Sc2Pt3Si2 (Pbam): calculated and measured properties

Volume. Calculations give 16.32 Å³/atom with SevenNet-0 (machine-learned potential), 15.81 Å³/atom with revTPSS, 16.11 Å³/atom with PET-MAD-S 1.6 (machine-learned potential), 15.75 Å³/atom with PET-OMAD-S (machine-learned potential), 16.29 Å³/atom with GGA-PBE, 16.25 Å³/atom with MACE-MPA-0 (machine-learned potential), 16.03 Å³/atom with r²SCAN and 15.76 Å³/atom with GGA-PBEsol. Measurements give 15.87 Å³/atom (298 K, diffraction).